Simulation summary

Within BLYP, cubic scandium oxide is found to have a static relative permittivity of 18.8. In experiments on it, the static permittivity is 14 (bixbyite).

Within B3LYP, B2 nickel monoaluminide is found to have a V/N of 12.1 Å³ per atom. When it is measured, the volume is 11.96 Å³/atom (diffraction).

Within B3LYP, Ga2SnGeS6 (Fdd2) (on the r2SCAN+rVV10 structure) is found to have a computed lowest direct bandgap of 2.53 eV.

thenardite-type cadmium orthosilicate was studied in revPBE+D3, where its lattice constant a equals 6.049 Å, its lattice parameter b equals 9.842 Å and its length of lattice vector c equals 11.945 Å. When it is measured, a = 6.011 Å (single crystal, single-crystal X-ray diffraction, on the paper's own axes).